Task: estimate the DFT-LDA result for Cd4SeSTe2 (space group P4/mmm).
Answer: volume per atom 24 Å³/atom

Q: What does GGA-PBEsol give for tetragonal WSi2 (space group I4/mmm) (-2.4% biaxial strain in the (001) plane)?
A: The volume per atom is 13 Å³/atom.
Experiment gives unstrained WSi2 (I4/mmm) a volume of 13.48 Å³/atom (diffraction).

Task: estimate the GGA-PBE result for Al3Sn (space group Pm-3n).
Answer: volume per atom 20 Å³/atom

Task: estimate the r2SCAN+D3(BJ) result for NaO (space group Immm).
Answer: volume per atom 13 Å³/atom
When NaO (P-62m) is measured, the volume is 12.48 Å³/atom (diffraction).

Task: estimate the SevenNet-0 (machine-learned potential) result for HfSiC2 (space group P63mc) (+1% biaxial strain in the (10-10) plane).
Answer: volume per atom 13 Å³/atom

Q: What does WC give for CaGa2 (space group Imma)?
A: The volume per atom is 21 Å³/atom.

Q: What does GGA-PBEsol give for NbMoN2 (space group P-3m1) ((10-10) plane strained biaxially by +2%)?
A: The volume per atom is 10 Å³/atom.

Q: What does MACE-MPA-0 (machine-learned potential) give for PbNdZnTaO6 (space group F-43m) (external pressure of 15 GPa)?
A: The volume per atom is 12 Å³/atom.

Task: estimate the SevenNet-l3i5+D3(BJ) (machine-learned potential) result for InAl3O6 (space group R3).
Answer: volume per atom 10 Å³/atom

Task: estimate the PW91 result for TiRuO3 (space group R3c) (external pressure of 2.5 GPa).
Answer: volume per atom 10 Å³/atom

Task: estimate the SevenNet-0 (machine-learned potential) result for NbTaMo2 (space group Fm-3m) ((001) plane strained biaxially by -3%).
Answer: volume per atom 17 Å³/atom

Q: What does GGA-PBEsol give for CoRuNi2Ge4 (space group Pm)?
A: The volume per atom is 13 Å³/atom.

Task: estimate the PET-OMat-S (machine-learned potential) result for TaSi3C2Ge2 (space group Pm) (ε_[100] = +0.8%, uniaxial).
Answer: volume per atom 15 Å³/atom

Q: What does GGA-PBE give for Te-I?
A: The volume per atom is 35 Å³/atom.
Experimentally, Te (P3221) has a volume of 34.00 Å³/atom (diffraction).

Q: What does PET-OMAD-S (machine-learned potential) give for In2Sn2O7 (space group Fd-3m) (at 6 GPa)?
A: The volume per atom is 12 Å³/atom.

Task: estimate the GGA-PBEsol result for PbZnTe2 (space group P-4m2).
Answer: volume per atom 36 Å³/atom

Q: What does MACE-MPA-0 (machine-learned potential) give for RuRhAl2 (space group P4/mmm)?
A: The volume per atom is 14 Å³/atom.

Task: estimate the GGA-PBEsol result for NiB (space group P6_3/mmc) ((0001) plane strained biaxially by +2%).
Answer: volume per atom 8 Å³/atom
Measurements on unstrained NiB (Cmcm) find a volume of 8.02 Å³/atom (diffraction).

Task: estimate the PET-OMAD-S (machine-learned potential) result for Zr5Al2C3 (space group R-3m).
Answer: volume per atom 16 Å³/atom

Q: What does GGA-PBEsol give for PtNiS2 (space group Pmmm) ((001) plane strained biaxially by +3%)?
A: The volume per atom is 17 Å³/atom.

Task: estimate the revTPSS result for LaBiAl2O6 (space group I-42m).
Answer: volume per atom 11 Å³/atom

Task: estimate the r2SCAN meta-GGA result for SrPbTi2O6 (space group Imm2) (ε_[001] = +3%, uniaxial).
Answer: volume per atom 13 Å³/atom

Task: estimate the DFT-LDA result for Hf3IrSi4 (space group Pm).
Answer: volume per atom 16 Å³/atom

Task: estimate the r2SCAN meta-GGA result for Li3YBr6 (space group Fm-3m).
Answer: volume per atom 31 Å³/atom